{"compound": "NaLaTi2O6", "space_group": "Fm-3m", "method": "r2SCAN", "lattice constant a [Å]": 7.750, "density [g/cm³]": 5.046, "mean distance to the nearest neighbour [Å]": 2.098, "shortest distance from O to its first shell of neighbours [Å]": 1.937, "longest distance from O to its first shell of neighbours [Å]": 1.937}
{"compound": "rhombohedral TiSi₄C₅", "space_group": "R3m", "system": "under biaxial strain of -2% in the (0001) plane", "method": "PBE", "mean electron mass [m_e]": 1.06}
{"compound": "alpha-SnO", "space_group": "P4/nmm", "system": "+1.5% biaxial strain in the (001) plane", "method": "LDA", "energy relative to the unstrained cell [meV/atom]": 3.865, "mean in-plane stress, positive in tension [GPa]": 2.514}
{"compound": "tetragonal ZrCuSi₂", "space_group": "P4/nmm", "system": "under biaxial strain of -2% in the (001) plane", "method": "r2SCAN", "density of states within about 0.2 eV of the Fermi level [states/eV per atom]": 0.340, "energy relative to the unstrained cell [meV/atom]": 10.04, "mean in-plane stress, positive in tension [GPa]": -5.361}
{"compound": "brannerite-type ZnV₂O₆", "space_group": "C2/m", "method": "r2SCAN", "lattice constant a [Å]": 9.260, "lattice constant b [Å]": 3.495, "lattice constant c [Å]": 6.574, "density [g/cm³]": 4.431, "mean distance to the nearest neighbour [Å]": 1.746, "β of the conventional cell [°]": 112.0, "lab value": "a = 9.265, b = 3.524, c = 6.589 Å (monoclinic ambient phase, 300 K, powder XRD, on the paper's own axes); ZnV2O6 (C2): density = 4.38 g/cm³ (single crystal, X-ray density)"}
{"compound": "tetragonal Cd₂CrMoO₈", "space_group": "I4̄m2", "method": "PBE", "remark": "doubtful", "energy of formation [eV/atom]": -1.64}
{"compound": "trigonal InGa₅As₆", "space_group": "P3m1", "method": "r2SCAN", "volume [Å³/atom]": 23.7}
{"compound": "orthorhombic NaLiC₂", "space_group": "Imm2", "system": "under biaxial strain of +3% in the (010) plane", "method": "PBE", "remark": "doubtful", "hole mass (harmonic mean over directions) [m_e]": 2.067}
{"compound": "cubic Pb₂FeNbO₆", "space_group": "Fm3̄m", "system": "NM calculation", "method": "PBEsol", "remark": "doubtful", "density of states within about 0.4 eV of the Fermi level [states/eV per atom]": 0.418}
{"compound": "tetragonal NaSH", "space_group": "P4/nmm", "method": "PET-OMAD-S+D3(BJ) (machine-learned potential)", "energy relative to the Pbcm structure [meV/atom]": 29.22}
{"compound": "monoclinic Hf₂CN", "space_group": "C2/m", "method": "PET-OMAD-S (machine-learned potential)", "energy of formation [eV/atom]": -1.55}
{"compound": "hexagonal La₂O₂S", "method": "HSE06@PBE", "computed smallest direct gap [eV]": 4.844}
{"compound": "Rb6ScAlO6", "space_group": "Cm", "method": "PBE", "mean electron mass [m_e]": 0.42}
{"compound": "Cd6Se5Te", "space_group": "Cm", "method": "PET-MAD-S 1.6 (machine-learned potential)", "bulk modulus [GPa]": 45}
{"compound": "rhombohedral Cs₄BiNbI₁₂", "space_group": "R3̄m", "method": "PBE", "volume [Å³/atom]": 50.0}
{"compound": "FePdNi6", "space_group": "P4/mmm", "method": "r2SCAN", "net moment [μB/atom]": 0.95}
{"compound": "trigonal ScGe₂SbTe₅", "space_group": "P3m1", "method": "rev-vdW-DF2", "energy of formation [eV/atom]": -0.42}
{"compound": "B2 MnZn", "space_group": "Pm3̄m", "system": "under biaxial strain of +1.6% in the (001) plane", "method": "PW91", "computed band gap [eV]": 0.00}
{"compound": "GaAl6N7", "space_group": "R3m", "method": "PBEsol", "volume [Å³/atom]": 10.6}
{"compound": "monoclinic IrPt₃Ge₂Si₂", "space_group": "Pm", "system": "under biaxial strain of +2% in the (001) plane", "method": "r2SCAN", "density of states within about 0.2 eV of the Fermi level [states/eV per atom]": 0.260}
{"compound": "gupeiite (Fe₃Si)", "system": "at 5 GPa", "method": "PBEsol", "density of states within about 0.2 eV of the Fermi level [states/eV per atom]": 0.888, "mean Fermi velocity [10⁵ m/s]": 1.961, "spin polarisation near the Fermi level [%]": 17.40, "largest spin moment on one atom [μB]": 2.424, "lab value": "Fe3Si (DO3 ordered, Fm-3m) at ambient pressure: ordered moment = 1.35 μB (for Fe, polarized neutron diffraction)"}
{"compound": "2H-SiGe", "system": "uniaxial strain ∥ [11̄00]: -2%", "method": "PBE", "energy relative to the unstrained cell [meV/atom]": 4.079, "uniaxial stress, positive in tension [GPa]": -2.987}
{"compound": "tetragonal CsKHCl", "space_group": "P4mm", "system": "uniaxial strain ∥ [001]: +1.2%", "method": "PBEsol", "static permittivity": 6.3}
{"compound": "monoclinic Mo₄S₃Se₄Te", "space_group": "Cm", "system": "+1.6% uniaxial deformation along [010], cell otherwise fixed", "method": "GFN1-xTB (tight binding)", "mean electron mass [m_e]": 0.78}